C6H6N10O10 in P21/c by r²SCAN+rVV10 → atomic volume 10 Å³ per atom [expt.: volume 11.43 Å³/atom (298 K, diffraction)]